[r²SCAN+rVV10] monoclinic AgGe2AsSe6 [C2/c, monoclinic]: ω_max = 290 cm^-1, highest Γ-point LO phonon wavenumber = 288 cm^-1, arithmetic mean of the phonon frequencies = 140 cm^-1, Debye temperature from the first moment of the phonon density of states = 268 K, maximum phonon gap = 8 cm^-1, vibrational zero-point energy = 26.0 meV per atom
[r²SCAN+rVV10] monoclinic MgCdTeSe [Cc, monoclinic]: ω_max = 308 cm^-1, highest Γ-point LO phonon wavenumber = 308 cm^-1, arithmetic mean of the phonon frequencies = 144 cm^-1, Debye temperature from the first moment of the phonon density of states = 276 K, maximum phonon gap = 56 cm^-1, vibrational zero-point energy = 26.8 meV per atom
[r²SCAN+U] monoclinic AlCrW2O8 [P2/c, monoclinic]: ω_max = 842 cm^-1, highest Γ-point LO phonon wavenumber = 842 cm^-1, arithmetic mean of the phonon frequencies = 417 cm^-1, Debye temperature from the first moment of the phonon density of states = 800 K, maximum phonon gap = 0 cm^-1, vibrational zero-point energy = 77.6 meV per atom
[r²SCAN+U+rVV10] TiOCl [Pmmn]: ω_max = 764 cm^-1, highest Γ-point LO phonon wavenumber = 742 cm^-1, arithmetic mean of the phonon frequencies = 298 cm^-1, Debye temperature from the first moment of the phonon density of states = 572 K, maximum phonon gap = 0 cm^-1, vibrational zero-point energy = 55.4 meV per atom [lab value: TiOCl (low-temperature dimerised phase, P21/m): Debye temperature = 210 K (single crystal, calorimetric, relaxation calorimetry)]
[DFT-r2SCAN] α-quartz silicon(IV) oxide [P3_221, trigonal]: ω_max = 1243 cm^-1, highest Γ-point LO phonon wavenumber = 1243 cm^-1, arithmetic mean of the phonon frequencies = 567 cm^-1, Debye temperature from the first moment of the phonon density of states = 1087 K, maximum phonon gap = 218 cm^-1, vibrational zero-point energy = 105.4 meV per atom [lab value: Debye temperature = 560 K (quartz, single crystal, low-temperature limit)]
[DFT-r2SCAN] α-YPS: ω_max = 1082 cm^-1, highest Γ-point LO phonon wavenumber = 1082 cm^-1, arithmetic mean of the phonon frequencies = 454 cm^-1, Debye temperature from the first moment of the phonon density of states = 870 K, maximum phonon gap = 92 cm^-1, vibrational zero-point energy = 84.4 meV per atom
[r²SCAN+U] rhombohedral Sr6BiFe(BO3)6 [R-3, rhombohedral]: ω_max = 1358 cm^-1, highest Γ-point LO phonon wavenumber = 1346 cm^-1, arithmetic mean of the phonon frequencies = 460 cm^-1, Debye temperature from the first moment of the phonon density of states = 882 K, maximum phonon gap = 235 cm^-1, vibrational zero-point energy = 85.5 meV per atom
[DFT-r2SCAN] monoclinic Mg3ZnO4 [Cm, monoclinic]: ω_max = 702 cm^-1, highest Γ-point LO phonon wavenumber = 702 cm^-1, arithmetic mean of the phonon frequencies = 384 cm^-1, Debye temperature from the first moment of the phonon density of states = 737 K, maximum phonon gap = 0 cm^-1, vibrational zero-point energy = 71.5 meV per atom